Computed values

tetragonal Pd5CaSe [P4/mmm]
functional: r²SCAN
lowest zone-center optical phonon frequency (negative if imaginary): 83.81 cm^-1

trigonal Ba2SiNbS6 [P-3m1]
functional: AM05
electronic DOS in a window of about ±0.2 eV centered on the Fermi energy: 0.325 states/eV per atom

Li3In [Fm-3m], +1.5% uniaxial strain along [110]
functional: PBE
average volume per atom: 18 Å^3/atom

hexagonal Ag3Ni2In [P-6m2]
functional: r²SCAN
average volume per atom: 16 Å^3/atom

CsCl-type RuTi
functional: LDA
average volume per atom: 14 Å^3/atom
lab value: volume = 14.42 Å³/atom (diffraction)

rhombohedral Li3Ag3Sn2 [R3m]
functional: PBE+D3
electronic DOS in a window of about ±0.2 eV centered on the Fermi energy: 0.250 states/eV per atom

monoclinic Y2GaVO7 [Cm]
functional: PET-OMat-S+D3(BJ) (machine-learned potential)
average volume per atom: 15 Å^3/atom

Ni2AgSn [F-43m]
functional: PBE
average volume per atom: 15 Å^3/atom

trigonal In2Ga5AlP8 [P3m1]
functional: PBEsol
lattice constant a: 3.910 angstrom
lattice parameter c: 25.87 angstrom
ρ_calc: 4.136 g/cm^3
average nearest-neighbor distance ⟨dNN⟩: 2.387 angstrom
minimum first-shell coordination distance d_min of P: 2.350 angstrom
longest P–neighbour distance in the first coordination sphere: 2.540 angstrom

trigonal InGaSb2 [P3m1], pressure: 0.5 GPa
functional: PBE
lattice constant a: 4.512 angstrom
lattice parameter c: 7.451 angstrom
ρ_calc: 5.411 g/cm^3
average nearest-neighbor distance ⟨dNN⟩: 2.734 angstrom
minimum first-shell coordination distance d_min of In: 2.811 angstrom
longest In–neighbour distance in the first coordination sphere: 2.861 angstrom

Ga3N2P [P3m1]
functional: PBEsol
formation enthalpy: -0.3 eV per atom

trigonal NbSi3C4 [P3m1]
functional: PET-OMAD-S (machine-learned potential)
lowest zone-center optical phonon frequency (negative if imaginary): 41.54 cm^-1

WTiO4 [P21/c], +1% uniaxial strain along [100]
functional: PBE
lattice constant a: 5.663 angstrom
b: 4.774 angstrom
lattice parameter c: 5.646 angstrom
ρ_calc: 7.320 g/cm^3
average nearest-neighbor distance ⟨dNN⟩: 1.992 angstrom
minimum first-shell coordination distance d_min of Ti: 2.019 angstrom

cubic chromium [I-43m]
functional: LDA
theoretical bandgap: 0.0 eV
lab value: Cr (phase not stated): band gap = 0 eV (metallic, no gap)

In2AsSb [P-4m2], -2.25% biaxial strain in the (100) plane, other dimensions held
functional: r²SCAN
elastic strain energy: 12.47 meV per atom
average in-plane stress (tensile positive): -2.927 GPa

CsCl-type InRh [Pm-3m]
functional: AM05
electronic DOS in a window of about ±0.2 eV centered on the Fermi energy: 0.552 states/eV per atom
average band velocity magnitude at EF: 3.864 10⁵ m/s